Calculated properties

| crystal | space group | case | lab value | functional | remark | calculated smallest direct gap [eV] |
|---|---|---|---|---|---|---|
| LiAsO2 | R-3m | - | - | PBE0@PBE | - | 3.314 |
| InAlN2 | P3m1 | - | Al0.5In0.5N (alloy, wurtzite, P63mc): optical gap = 2.56 eV (film, sputtered on sapphire, degenerate n-type 10^20-10^21 cm-3, Burstein-Moss shifted) | mBJ | - | 1.544 |
| monoclinic SnGe$_{2}$N$_{4}$ | P2$_{1}$/m, No. 11 | - | - | DFT-r2SCAN | - | 1.603 |
| demicheleite-(I) (BiSI) | Pnma, No. 62 | - | smallest direct gap = 1.63 eV (room-temperature photoluminescence peak) | HSE06@PBE | - | 2.526 |
| trigonal MgHgS$_{2}$ | P3m1, No. 156 | under uniaxial strain of -1% in the [0001] direction | - | GW (G0W0 from PBE) | - | 1.408 |
| SnSb2Te4 | - | sheet | - | DFT-PBE | - | 0.800 |
| rutile GeO2 | P42/mnm | - | band gap = 4.68 eV (rutile) | DFT-PBE | doubtful | 1.249 |
| orthorhombic ZrSi$_{2}$O$_{6}$ | C222, No. 21 | external pressure of 3 GPa | - | DFT-r2SCAN | - | 5.878 |
| GeSiC2 | R3m | - | - | HSE06@PBE | - | 3.682 |
| HgZnS2 | R3m | - | - | DFT-HSE06 | - | 1.345 |
| orthorhombic FeAsCl | Pmn2$_{1}$, No. 31 | external pressure of 5 GPa | - | GW (G0W0 from PBE) | - | 0.631 |
| monoclinic Bi$_{2}$AgRbO$_{4}$ | C2, No. 5 | using the RbKBi$_{2}$O$_{4}$ cell parameters | - | RPBE+D3 | - | 1.483 |
| trigonal Cd$_{2}$SSe | P3m1, No. 156 | - | - | HSE06@PBE | - | 1.505 |
| trigonal AlGa$_{2}$P$_{2}$As | P3m1, No. 156 | uniaxial ε_[1$\bar{1}$00] = +2%, ε$_{⊥}$ = 0 | - | HSE06@PBE | - | 2.101 |
| trigonal ScInNa$_{2}$O$_{4}$ | P$\bar{3}$m1, No. 164 | using the Cu$_{2}$InScO$_{4}$ cell parameters | - | GW (G0W0 from PBE) | - | 2.903 |
| cubic HfSiO$_{4}$ | F$\bar{4}$3m, No. 216 | (111)-plane biaxial strain: -1% | - | HSE06@PBE | - | 6.357 |
| monoclinic TiSiO$_{4}$ | P2, No. 3 | (100)-plane biaxial strain: +1.5% | - | B3LYP | - | 5.888 |
| cubic SnZrCaPbO$_{6}$ | F$\bar{4}$3m, No. 216 | - | - | HSE06@PBE | - | 4.830 |
| ScAlO3 | R3c | - | - | SCAN | - | 5.465 |
| zinc-blende InSb | F-43m | -0.5% uniaxial strain along [111] | unstrained InSb (zincblende, F-43m): band gap = 0.18 eV (298 K) | DFT-HSE06 | doubtful: the gap is so narrow that the bands may be crossed or inverted | 0.089 |
| rhombohedral Zr$_{3}$Si$_{3}$N$_{8}$ | R$\bar{3}$m, No. 166 | uniaxial ε_[11$\bar{2}$0] = +1.5%, ε$_{⊥}$ = 0 | - | DFT-PBEsol | - | 1.453 |
| tetragonal ScPO$_{4}$ | I$\bar{4}$, No. 82 | using the AlPO$_{4}$ cell parameters | - | r2SCAN0 | - | 8.614 |
| triclinic PbHfSi$_{2}$N$_{4}$O$_{2}$ | P1, No. 1 | - | - | HSE06@PBE | - | 2.643 |
| cubic ZnCa$_{3}$O$_{4}$ | Pm$\bar{3}$m, No. 221 | - | - | DFT-HSE06 | - | 2.442 |